{"formula": "CaZn2", "sg": "P63/mmc", "case": "(10-11) surface", "xc": "r²SCAN", "work function [eV]": 2.68}
{"formula": "Nb5SiSb2", "sg": "Cmcm, No. 63", "xc": "r2SCAN+rVV10", "net magnetization [Bohr magnetons per atom]": 0.00}
{"formula": "Co4Mn5O10", "sg": "Cc", "xc": "r2SCAN+U", "E_f [eV atom⁻¹]": -1.63}
{"formula": "delafossite copper scandium oxide", "sg": "R-3m, No. 166", "case": "temperature: 300", "xc": "Boltzmann equation in PET-MAD, on a structure that the potential relaxed and DFT didn't", "average κ_L at 300 K (MLIP, BTE) [W m-1 K-1]": 24.66, "κ_L along the highest-κ_L direction (BTE, MLIP, 300 K) [W m-1 K-1]": 36.19, "κ_L along the lowest-κ direction at 300 K (MLIP, BTE) [W m-1 K-1]": 18.90, "max-to-min anisotropy ratio of the phonon thermal conductivity at 300 K from BTE calculations with a machine-learned force field": 1.91, "isotropic average of κ_l at 300 K in the absence of isotopic disorder (MLFF-based Boltzmann transport calculation) [W m-1 K-1]": 25.23, "phonon ⟨Γ/ω⟩ at 300 K (MLIP, BTE) [%]": 1.50}
{"formula": "KAgTe", "sg": "P63/mmc", "xc": "r2SCAN+rVV10", "bulk modulus [GPa]": 29}
{"formula": "Ag(C3H4N2)2(BF4)", "sg": "P-1", "xc": "the Bethe-Salpeter equation (on r2SCAN's bands)", "BSE binding energy of the lowest singlet exciton [eV]": 1.642, "exciton singlet–triplet splitting [meV]": 921.1, "lowest bright exciton oscillator strength for optimally polarised light [per nm³]": 0.4, "total oscillator strength of the lowest bright exciton [per nm³]": 0.15, "E(first non-dark singlet) − E(S_1) [meV]": 0.000, "E(first bright exciton) − E(S_1) [meV]": 0.000}
{"formula": "cadmium diphosphide", "sg": "I4122, No. 98", "case": "temperature: 300", "lab value": "CdP2 (P43212): thermal conductivity 15 W/(m K) (single crystal, 300 K)", "xc": "r2SCAN+rVV10", "maximum directional lattice thermal conductivity at 300 K from the Boltzmann transport equation with r2SCAN [W m-1 K-1]": 7.52, "isotopically pure average lattice thermal conductivity at 300 K (r2SCAN, BTE) [W m-1 K-1]": 5.63, "four-phonon contribution to the total scattering rate of heat-carrying phonons at 300 K (BTE, r2SCAN) [%]": 9.0, "Λ_50 at 300 K (phonon BTE, r2SCAN) [nm]": 102.3, "lattice thermal conductivity along the a axis at 300 K from the Boltzmann transport equation with r2SCAN [W m-1 K-1]": 4.55, "r2SCAN lattice thermal conductivity κ_L in the b direction at 300 K from the phonon Boltzmann equation [W m-1 K-1]": 4.55}
{"formula": "K2Mn4FeAlO12", "sg": "C2/m, No. 12", "xc": "r2SCAN+U", "shear modulus [GPa]": 39, "Young modulus [GPa]": 97}